Calculated properties

- Ga5AlP5As in #8: GFN1-xTB (tight binding) bulk modulus B 56 GPa
- TeO3 in R-3c, -3% biaxial strain in the (0001) plane: GGA-PBEsol lowest zone-center optical phonon frequency (negative if imaginary) 193.7 cm⁻¹, mean high-frequency relative permittivity 5.295, polarization-averaged long-wavelength refractive index 2.301
- LuTeF in #166: SevenNet-l3i5 (machine-learned potential) arithmetic mean of the Voigt and Reuss shear moduli 21.91 GPa, E_Hill 58.25 GPa, C11 94.35 GPa, C12 50.18 GPa, C13 27.86 GPa, C33 111.2 GPa
- Ba3ZrTi2O9 in Pmm2, -1% uniaxial strain along [001]: GGA-PBEsol calculated lowest direct band-gap energy E_dir 2.451 eV
- K2MnCoF6 in P4/mmm: GGA-PBEsol (remark: not the ground state) bulk modulus B 74 GPa
- ordered Si0.5Ge0.5 in #51: PET-MAD-S 1.6 (machine-learned potential) (remark: without LO-TO splitting) highest Γ-point phonon frequency 481 cm⁻¹ [experiment: Si0.5Ge0.5 (diamond-type random alloy, Fd-3m): highest zone-centre phonon 490 cm⁻¹ (film, 300 K, Raman scattering)]
- SrAs2O6 in P-31m: PET-OMat-S (machine-learned potential) average volume per atom 13.0 Å³/atom
- HfCo6Si2Ge4 in #187: MACE-MPA-0 (machine-learned potential) (remark: without LO-TO splitting) highest Γ-point phonon frequency 377 cm⁻¹
- Ba2HfPbO6 in #123, [001] axis strained uniaxially by +2.4%: r2SCAN+SOC (remark: doubtful) harmonic average of the effective mass of holes over crystal directions 0.554 m_e
- Fe2InO4 in #166, magnetic ordering: ferromagnetic: rSCAN net magnetization 1.29 Bohr magnetons per atom
- HfTaN2 in #38, [001] axis strained uniaxially by +2%: PW91 calculated bandgap 0.00 eV
- TaAlF5 in #71, +1.5% (001) biaxial strain: PBE+D3(BJ) longest Al–X distance (X = first-shell neighbor) 1.852 Å, strain perpendicular to the (001) plane -0.350 %
- Ge2V2O5 in #164: HSE net magnetization 0.27 Bohr magnetons per atom
- ordered Al0.5Ga0.5P in #123: PBE+D3 E_form -0.23 eV atom⁻¹
- Sn4PbGeSe6 in C2/m: LDA average volume per atom 25.2 Å³/atom
- Pb2CdBr6 in #156: PBE0@PBE calculated lowest direct band-gap energy E_dir 3.849 eV